Within PET-MAD-S 1.6 (machine-learned potential), tetragonal La-Ag-Al-Pb compound LaAg2AlPb [P4/mmm, #123] is found to have a volume of 23.5 Å³ per atom. MgGeAs2 [I-42d] (+2.4% biaxial strain in the (100) plane) was studied in HSE, where its volume equals 25.2 Å³ per atom. FeGaAl [I4mm] (at 4 GPa) was studied in r²SCAN, where its volume equals 12.2 Å³ per atom. triclinic Li7Nb12O24 (lithium niobium oxide) [P-1, #2] was studied in MACE-MPA-0 (machine-learned potential), where its volume equals 11.6 Å³ per atom. rhombohedral AsTe2 [R-3m, #166] was studied in DFT-LDA, where its volume equals 27.0 Å³ per atom. monoclinic CdSbI [P2_1/m, #11] was studied in SevenNet-0+D3(BJ) (machine-learned potential) (remark: doubtful), where its volume equals 37.9 Å³ per atom. triclinic C6H10Br2HgN2S4 [P-1, #2] was studied in rVV10, where its volume equals 13.9 Å³ per atom. Experiment gives it a volume of 14.02 Å³/atom (293 K, diffraction). triclinic Zn3Mg3S5Se [P1, #1] was studied in r²SCAN, where its volume equals 21.6 Å³ per atom. A15 AlMo3 [Pm-3n, #223] (under uniaxial strain of -1% in the [111] direction) was studied in SG4, where its volume equals 14.9 Å³ per atom. monoclinic Cu4SiGeTe6 [Cm, #8] (biaxially strained by -2.4% in the (100) plane) was studied in MACE-MPA-0 (machine-learned potential), where its volume equals 26.5 Å³ per atom. Within vdW-DF2, hexagonal ε-niobium mononitride (at 1.5 GPa, starting from the P63/mmc structure) is found to have a volume of 11.6 Å³ per atom. In experiments on NbN (Fm-3m) at ambient pressure, the volume is 10.50 Å³/atom (diffraction). Within r²SCAN+D3(BJ), triclinic FeTeCl7 [P1, #1] is found to have a volume of 28.1 Å³ per atom. Measurements on it find a volume of 29.35 Å³/atom (diffraction). orthorhombic PdFe5B2 (palladium iron boride) [Immm, #71] (spin polarisation off) was studied in GGA-PBEsol, where its volume equals 9.7 Å³ per atom. orthorhombic TaYN2O [Fmmm, #69] was studied in HSE, where its volume equals 12.2 Å³ per atom. Within rev-vdW-DF2, hexagonal Ta2WMoSe8 (tantalum tungsten molybdenum selenide) [P-6m2, #187] is found to have a volume of 21.3 Å³ per atom. Within r²SCAN+D3(BJ), monoclinic tetrathiafulvalene (C6H4S4) (at p = 1 GPa) is found to have a volume of 12.7 Å³ per atom. Measurements on C6H4S4 (P21/c) at ambient pressure find a volume of 14.38 Å³/atom (290 K, diffraction). Within HSE, Mo5Ru3Ni2 [Cm] (at 5 GPa) is found to have a volume of 13.6 Å³ per atom. Within GGA-PBEsol, hexagonal Rb-Pb-Bi compound RbPbBi [P6_3mc, #186] is found to have a volume of 41.4 Å³ per atom. triclinic C16Co2F24Se8 [P-1, #2] was studied in rVV10, where its volume equals 14.8 Å³ per atom. CdAl2O4 [Imma] was studied in HSE, where its volume equals 10.5 Å³ per atom. Within r²SCAN, Ta4Sb2AsP [P-3m1] is found to have a volume of 19.4 Å³ per atom. tetragonal Ca4Ti3O10 (calcium titanium oxide) [I4/mmm, #139] (at p = 5 GPa) was studied in MACE-MPA-0 (machine-learned potential), where its volume equals 11.8 Å³ per atom. orthorhombic ZrNb3CrN5 (zirconium niobium chromium nitride) [Imm2, #44] was studied in SevenNet-l3i5 (machine-learned potential), where its volume equals 10.8 Å³ per atom. orthorhombic Sn4Ge3Si3 [Imm2, #44] was studied in GGA-PBEsol, where its volume equals 26.3 Å³ per atom.